Calculated properties

AlB2-type HfB2 (space group P6/mmm), +2.4% biaxial strain in the (0001) plane by PBEsol → cell parameter a 3.201 Å, unit-cell parameter c 3.404 Å, density ρ 11.00 g/cm3, average nearest-neighbor distance 2.069 Å, shortest center-to-vertex distance in the B coordination polyhedron 1.848 Å, distance from B to its farthest first-shell neighbor 1.848 Å [experiment: unstrained HfB2 (P6/mmm): density = 11.2 g/cm³ (ceramic, bulk density); unstrained HfB2 (hexagonal, P6/mmm): a = 3.141 Å]
CoMoS2Se2, sheet, in-plane uniaxial ε = -1.5%, ⊥ shortest lattice translation by PBE → cell parameter a 3.167 Å, lattice constant b 5.744 Å, average nearest-neighbor distance 2.346 Å, thickness excluding van der Waals radii 3.202 Å, shortest center-to-vertex distance in the Co coordination polyhedron 2.258 Å, distance from Co to its farthest first-shell neighbor 2.462 Å
Ge2SeS (space group #26), under biaxial strain of -1.2% in the (001) plane by rev-vdW-DF2 → cell parameter a 3.742 Å, lattice constant b 4.297 Å, unit-cell parameter c 10.87 Å, density ρ 4.869 g/cm3, average nearest-neighbor distance 2.481 Å, shortest center-to-vertex distance in the Ge coordination polyhedron 2.436 Å
Tm5Co2As (space group #38) by PBE → cell parameter a 6.295 Å, lattice constant b 13.97 Å, unit-cell parameter c 8.040 Å
V3Se4 (space group #12), under biaxial strain of +2% in the (001) plane by PBEsol → cell parameter a 13.34 Å, lattice constant b 3.408 Å, unit-cell parameter c 6.063 Å, density ρ 6.293 g/cm3, average nearest-neighbor distance 2.477 Å, shortest center-to-vertex distance in the V coordination polyhedron 2.423 Å [experiment: V3Se4 (C2/m): a = 13.247, b = 3.463, c = 6.204 Å (single crystal, single-crystal structure refinement, on the paper's own axes)]
Ge2SbGaTe5 (space group #156), under biaxial strain of -0.5% in the (0001) plane by rev-vdW-DF2 → cell parameter a 4.179 Å, unit-cell parameter c 16.77 Å, density ρ 6.383 g/cm3, average nearest-neighbor distance 2.922 Å, shortest center-to-vertex distance in the Te coordination polyhedron 2.781 Å, distance from Te to its farthest first-shell neighbor 3.181 Å
Sr2Ni2GeO7 (space group #4) by PBE+U → cell parameter a 5.377 Å, lattice constant b 8.142 Å, unit-cell parameter c 8.147 Å, angle between the a and c axes of the conventional cell 90.50 deg
Al2TeSe (space group #160) by PBE+D3(BJ) → cell parameter a 3.901 Å, unit-cell parameter c 24.93 Å, density ρ 3.950 g/cm3, average nearest-neighbor distance 2.549 Å, shortest center-to-vertex distance in the Se coordination polyhedron 2.505 Å, distance from Se to its farthest first-shell neighbor 2.505 Å